Computed values

## CaAg2Au4 (I4/mmm)
r2SCAN meta-GGA results
average volume per atom: 19.6 Å^3/atom

## Ru3Os (P63/mmc)
r2SCAN meta-GGA results
average volume per atom: 13.6 Å^3/atom

## Sc₆ReO₁₂ (R-3, No. 148)
r2SCAN meta-GGA results
average volume per atom: 11.3 Å^3/atom

## Th₂Fe₁₇ (R-3m, No. 166)
r2SCAN meta-GGA results
average volume per atom: 14.1 Å^3/atom
lab value: volume = 13.95 Å³/atom (diffraction)

## V₅Mn₄Ru (P4/mmm, No. 123)
r2SCAN meta-GGA results
average volume per atom: 13.3 Å^3/atom

## Sr₄Nb₂O₉ (P6₃/m, No. 176)
HSE06 hybrid DFT results
average volume per atom: 15.6 Å^3/atom

## RbHfTe2 (R-3m), no spin
r2SCAN meta-GGA results
average volume per atom: 32.5 Å^3/atom

## TiNb₂C₂ (C2/c, No. 15)
r2SCAN meta-GGA results
average volume per atom: 12.9 Å^3/atom

## Bi₂Ga₄O₉ (Pbam, No. 55)
r2SCAN meta-GGA results
average volume per atom: 13.0 Å^3/atom
lab value: volume = 12.27 Å³/atom (293 K, diffraction)

## Ho₃ScO₆ (R-3, No. 148)
r²SCAN+rVV10 results
average volume per atom: 13.7 Å^3/atom

## ordered ZnTe₀.₇₅Se₀.₂₅ (P-43m, No. 215)
HSE06 hybrid DFT results
average volume per atom: 27.5 Å^3/atom

## ordered InSe₀.₇₅S₀.₂₅ (R3m, No. 160)
r²SCAN+rVV10 results
average volume per atom: 28.7 Å^3/atom

## Tm6Ni2Ge (Immm)
r2SCAN meta-GGA results
average volume per atom: 22.9 Å^3/atom

## Ho₂Pt₆B (R-3m, No. 166)
r2SCAN meta-GGA results
average volume per atom: 16.2 Å^3/atom

## Ca₂ZnSi (Amm2, No. 38)
r2SCAN meta-GGA results
average volume per atom: 25.2 Å^3/atom

## Ta₇Mo₅ (Cmmm, No. 65)
r2SCAN meta-GGA results
average volume per atom: 16.9 Å^3/atom